DFT results

compound; symmetry; case; theory; remark; result; measured
Cd2MgTe6Zn3; P3m1; -; mBEEF; -; CBM effective mass 0.12 m₀; -
Cr4HfNb; F-43m; -1.5% equibiaxial strain in (110); DFT (PBEsol); -; "density of states within about 0.2 eV of the Fermi energy 0.635 states/eV per atom; total energy per atom referenced to zero strain 6.980 meV per atom; mean in-plane stress σ∥ (positive = tensile) -5.383 GPa"; -
alpha-lead(IV) oxide; Pbcn; uniaxial [100] strain of -1%; PET-OMAD-S+D3(BJ) (machine-learned potential); -; lowest zone-centre optic mode frequency (negative when imaginary) 67.73 cm-1; -
YRhCuSi2; I-4m2; -; r2SCAN meta-GGA; -; "density of states within about 0.2 eV of the Fermi energy 0.545 states/eV per atom; direction-averaged ωp 4.973 eV; ωp (basal plane) 4.285 eV; Drude plasma energy ħω_p along the c axis 6.121 eV; orientationally averaged ρλ figure of merit 11.13 10⁻¹⁶ Ω m²; resistivity–mean free path product in the basal plane 14.37 10⁻¹⁶ Ω m²"; -
zinc-blende indium(III) phosphide; -; -1% equibiaxial strain in (110); LDA+SOC; -; V/N 24 Å3/atom; unstrained InP (F-43m): volume = 25.41 Å³/atom (diffraction)
ScTaO4 (scandium orthotantalate); I-4m2; -; r2SCAN meta-GGA; without LO-TO splitting; ω_max(Γ) 686 cm-1; -
MnRh2; C2/m; -; DFT-LDA; not the ground state; "density of states within about 0.2 eV of the Fermi energy 1.392 states/eV per atom; spin polarization P close to the Fermi level 38.11 %; max. atomic spin moment ms 2.814 μ_B"; -
Cl5Cs2ITe; I4mm; -; PET-MAD-S 1.6 (machine-learned potential); doubtful: the cell and its end members may not have kept one structure; excess enthalpy over a mechanical mixture of Fm-3m Cs2TeI6 and Fm-3m Cs2TeCl6 15.11 meV per atom; -
MoNb2Ru; Fm-3m; -; AM05; -; "density of states within about 0.2 eV of the Fermi energy 0.533 states/eV per atom; mean Fermi velocity ⟨vF⟩ 3.619 10⁵ m/s"; -
Bi2HgInP2; Pm; -; r2SCAN meta-GGA; -; density of states within about 0.2 eV of the Fermi energy 0.370 states/eV per atom; -
CsKScBiSe4; P2/m; -; r²SCAN+D3(BJ); -; harmonic average of the effective mass of holes over crystal directions 0.766 m₀; -
Hf2S4Te2Zr; P3m1; -; HSE03; -; calculated Eg 0.0 eV; -